DFT (r2SCAN) predicts that Rh3Ir in Pm-3m, No. 221 (+1.5% uniaxial deformation along [001]) (remark: without LO-TO splitting) has a maximum zone-center phonon frequency (no LO-TO splitting) of 225 cm-1.
DFT-PBEsol predicts that SrMgS2O8 in R-3, No. 148 ((0001)-plane biaxial strain: -1.5%) (remark: without LO-TO splitting) has a maximum zone-center phonon frequency (no LO-TO splitting) of 1155 cm-1.
DFT-PBEsol predicts that B2 ruthenium monoaluminide (-4.5% uniaxial deformation along [111]) (remark: without LO-TO splitting) has a maximum zone-center phonon frequency (no LO-TO splitting) of 396 cm-1.
DFT-PBEsol gives CaHfCu2 in P4/mmm, No. 123 (remark: without LO-TO splitting) a maximum zone-center phonon frequency (no LO-TO splitting) of 199 cm-1.
DFT (r2SCAN) gives CGe3 in P-4m2, No. 115 (remark: without LO-TO splitting) a maximum zone-center phonon frequency (no LO-TO splitting) of 562 cm-1.
r2SCAN+D3(BJ) predicts that Zr2TiTe6 in P-3m1, No. 164 (remark: without LO-TO splitting) has a maximum zone-center phonon frequency (no LO-TO splitting) of 253 cm-1.
DFT-PBEsol predicts that aluminum monophosphide in P42/mnm, No. 136 (using the AlAs cell parameters) (remark: without LO-TO splitting) has a maximum zone-center phonon frequency (no LO-TO splitting) of 394 cm-1.
MACE-MPA-0 (machine-learned potential) gives Ag3TiAl4 in P4/mmm, No. 123 (remark: without LO-TO splitting) a maximum zone-center phonon frequency (no LO-TO splitting) of 250 cm-1.
BEEF-vdW gives merenskyite (palladium ditelluride) (remark: without LO-TO splitting) a maximum zone-center phonon frequency (no LO-TO splitting) of 166 cm-1.
DFT (r2SCAN) gives V2Pd in P4/nmm, No. 129 (2 GPa) (remark: without LO-TO splitting) a maximum zone-center phonon frequency (no LO-TO splitting) of 338 cm-1.
DFT (r2SCAN) predicts that BaZn2GaSi in I4mm, No. 107 (remark: without LO-TO splitting) has a maximum zone-center phonon frequency (no LO-TO splitting) of 266 cm-1.
SevenNet-l3i5+D3(BJ) (machine-learned potential) predicts that RbAgO2 in Pmmm, No. 47 (remark: without LO-TO splitting) has a maximum zone-center phonon frequency (no LO-TO splitting) of 520 cm-1.
Stillinger-Weber (force field) predicts that Cd2HgZnSe4 in Cm, No. 8 ((001)-plane biaxial strain: -1.6%) (remark: without LO-TO splitting) has a maximum zone-center phonon frequency (no LO-TO splitting) of 311 cm-1.
SG4 predicts that BaCaAs2 in P-6m2, No. 187 (remark: without LO-TO splitting) has a maximum zone-center phonon frequency (no LO-TO splitting) of 223 cm-1.
DFT-PBEsol predicts that cubic BAs in F-43m (remark: without LO-TO splitting) has a maximum zone-center phonon frequency (no LO-TO splitting) of 690 cm-1. In the lab, it shows a highest zone-centre phonon of 697.7 cm⁻¹ (zinc blende, single crystal, Raman spectroscopy).
PET-MAD-S 1.6 (machine-learned potential) gives Sn3S2Se in Immm, No. 71 (remark: without LO-TO splitting) a maximum zone-center phonon frequency (no LO-TO splitting) of 184 cm-1.
DFT-PBEsol predicts that Nb2CuCS2 in P3m1 (at 7.5 GPa) (remark: without LO-TO splitting) has a maximum zone-center phonon frequency (no LO-TO splitting) of 676 cm-1.
DFT (r2SCAN) gives AgCuAl2Te4 in I-4, No. 82 ((100)-plane biaxial strain: +3%) (remark: without LO-TO splitting) a maximum zone-center phonon frequency (no LO-TO splitting) of 312 cm-1.
DFT-PBEsol gives InGa4As4P in Imm2 (remark: without LO-TO splitting) a maximum zone-center phonon frequency (no LO-TO splitting) of 341 cm-1.
rev-vdW-DF2 gives TaWCSe2 in P3m1, No. 156 (remark: without LO-TO splitting) a maximum zone-center phonon frequency (no LO-TO splitting) of 636 cm-1.
DFT (r2SCAN) predicts that CdZnSi2As4 in I-4, No. 82 ((100)-plane biaxial strain: +1%) (remark: without LO-TO splitting) has a maximum zone-center phonon frequency (no LO-TO splitting) of 388 cm-1.
DFT-PBEsol gives Mg4STe3 in P3m1, No. 156 (remark: without LO-TO splitting) a maximum zone-center phonon frequency (no LO-TO splitting) of 362 cm-1.
rVV10 gives Pt3S2Se4 in P3m1, No. 156 (using the Sn3S2Se4 cell parameters) (remark: without LO-TO splitting) a maximum zone-center phonon frequency (no LO-TO splitting) of 275 cm-1.
rev-vdW-DF2 gives CsRb2KH4 in Cmmm, No. 65 (remark: without LO-TO splitting) a maximum zone-center phonon frequency (no LO-TO splitting) of 735 cm-1.
HSE12s predicts that Hf2CuSn in P4/mmm (remark: without LO-TO splitting) has a maximum zone-center phonon frequency (no LO-TO splitting) of 191 cm-1.
HSE12 gives Lu3AgO6 in P-1, No. 2 (remark: without LO-TO splitting) a maximum zone-center phonon frequency (no LO-TO splitting) of 649 cm-1.
MACE-MPA-0 (machine-learned potential) gives NbRuIrCo in Pmmm, No. 47 (biaxially strained by +1.6% in the (001) plane, cell otherwise fixed) (remark: without LO-TO splitting) a maximum zone-center phonon frequency (no LO-TO splitting) of 181 cm-1.
r2SCAN+rVV10 gives OsTlOCl4 in C2/m (+1% biaxial strain in the (100) plane) (remark: without LO-TO splitting) a maximum zone-center phonon frequency (no LO-TO splitting) of 714 cm-1.
PET-OMat-S (machine-learned potential) predicts that Ta3Nb4 in I4/mmm (-1.5% biaxial strain in the (110) plane) (remark: without LO-TO splitting) has a maximum zone-center phonon frequency (no LO-TO splitting) of 199 cm-1.
DFT (r2SCAN) predicts that HfNi2Si2 in I4/mmm, No. 139 (remark: without LO-TO splitting) has a maximum zone-center phonon frequency (no LO-TO splitting) of 514 cm-1.
DFT (r2SCAN) predicts that YAl2 in P6/mmm (-2% biaxial strain in the (0001) plane) (remark: without LO-TO splitting) has a maximum zone-center phonon frequency (no LO-TO splitting) of 405 cm-1.
DFT-PBEsol predicts that Sn4SSe3 in R-3m, No. 166 (remark: without LO-TO splitting) has a maximum zone-center phonon frequency (no LO-TO splitting) of 202 cm-1.